Computed values

Task: estimate the DFT-PBEsol result for NbScO4 (Cmmm).
Answer: average volume per atom 11.8 Å³/atom

Task: estimate the DFT (r2SCAN) result for Sb substituting for Se (site 2 of 2) in Se (C2) (under +2% of biaxial strain in the (11-20) plane, 1 in 24) (remark: doubtful: it includes the strain energy of another functional's geometry).
Answer: substitutional energy -0.20 eV

Q: What does PET-OMat-S (machine-learned potential) give for the Co (1 1 0) surface (Fm-3m) (8.7 Å film)?
A: The surface energy is 2.50 J/m2.
Experiment gives Co (Fm-3m) a mean surface energy of 2.282 J/m² (high temperature, near melting point).

Task: estimate the DFT-PBE result for the NiSi2 (1 1 1) surface (Fm-3m) (9.3 Å film) (remark: doubtful: it includes the strain energy of another functional's geometry).
Answer: surface energy 1.02 J/m2

Task: estimate the PET-OMAD-S (machine-learned potential) result for ordered Sc0.6Al0.3Ga0.1N (Amm2).
Answer: speed of sound (shear waves, polycrystal) 5.974 km s⁻¹ and Debye temperature from elastic wave velocities 903.0 K

Task: estimate the PET-OMat-S (machine-learned potential) result for a neutral Mo vacancy in W2MoCrN4 (P3m1) (32-atom cell, from the pure elements).
Answer: energy of formation 0.50 eV

Task: estimate the SCAN result for the GeSi5 (1 0 0) surface (Imm2) (7.8 Å film, hydrogen-capped) (remark: doubtful: it includes the strain energy of another functional's geometry).
Answer: surface formation energy with respect to the bulk and H2 molecules 0.165 J/m2

Task: estimate the DFT (LDA) result for Y2ScAl3N6 (Pmmm) (remark: doubtful: it includes the strain energy of another functional's geometry).
Answer: E_form -1.54 eV atom⁻¹

Task: estimate the DFT-PBEsol result for W2VN3 (P-6m2).
Answer: lattice parameter along the a axis 2.817 Å and unit cell dimension c 8.333 Å

Q: What does DFT-PBE give for the ordered Zr0.5Ti0.5N (1 1 0) surface (P4/mmm) (6.7 Å film)?
A: The work function is 2.48 eV.

Q: What does HSEsol give for Mo3TiC4 (P-6m2)?
A: The highest spin magnetic moment among all atomic sites is 0.451 Bohr magnetons.

Q: What does SevenNet-0 (machine-learned potential) give for a neutral B vacancy (site 3 of 12) in GaB6As (C2) (32-atom cell, from the pure elements)?
A: The energy of formation is 2.22 eV.

Q: What does DFT-PBEsol give for the AcH2 (1 1 1) surface (Fm-3m) (13.5 Å film)?
A: The work function is 2.46 eV.

Task: estimate the DFT (r2SCAN) result for an atomically thin sheet of 1T-NbSe2 (1 layer).
Answer: work function 5.03 eV
As measured, NbSe2 (P63/mmc) has a work function of 5.9 eV.

Task: estimate the MACE-MPA-0 (machine-learned potential) result for ordered Sc0.75Al0.25N (Pm-3m).
Answer: ω_max(Γ) of the simulation cell 515.1 cm-1 and mixing enthalpy with respect to Fm-3m ScN and Fm-3m AlN 120.8 meV per atom

Task: estimate the DFT-PBE result for the (010) surface of W2GeSi3 (Cmmm) (4.0 Å film) (remark: doubtful: it includes the strain energy of another functional's geometry).
Answer: surface energy 2.06 J/m2

Task: estimate the DFT-PBE result for WTa2CN2 (Amm2) (remark: doubtful).
Answer: D(E) averaged from about 0.4 eV below to about 0.4 eV above EF 0.140 states/eV per atom

Task: estimate the DFT-PBEsol result for ordered Ge0.5Si0.5O2 (P21).
Answer: average volume per atom 14.8 Å³/atom

Task: estimate the DFT-PBEsol result for In2AuSb2 (P2/c) (remark: without LO-TO splitting).
Answer: highest optical phonon frequency at Γ 148 cm-1

Q: What does DFT-PBEsol give for Na3In2CoO6 (C2/m) (remark: doubtful)?
A: The ε(0) is 11.5.

Q: What does DFT-PBEsol give for the (100) surface of ScTaO4 (I-4m2) (3.9 Å film)?
A: The surface energy is 0.74 J/m2.

Task: estimate the DFT (r2SCAN) result for the CrTi2N3 (0 0 1) surface (Immm) (17.5 Å film).
Answer: work function 3.29 eV

Q: What does DFT-PBEsol give for a neutral S vacancy (VS) in Co3S4 (I41/amd) (28-atom cell)?
A: The D(E) averaged from about 0.4 eV below to about 0.4 eV above EF is 0.670 states/eV per atom, the spin polarisation of the electronic states near the Fermi level is -4.66 %, the net magnetic moment of the simulation cell (spin only) is 1.846 Bohr magnetons and the highest spin magnetic moment among all atomic sites is 1.216 Bohr magnetons.

Task: estimate the DFT (LDA) result for neutral interstitial Pb (Pb_{i}) in α-PbMgNa2 (32-atom cell, from the pure elements) (remark: doubtful: it includes the strain energy of another functional's geometry).
Answer: energy of formation 0.39 eV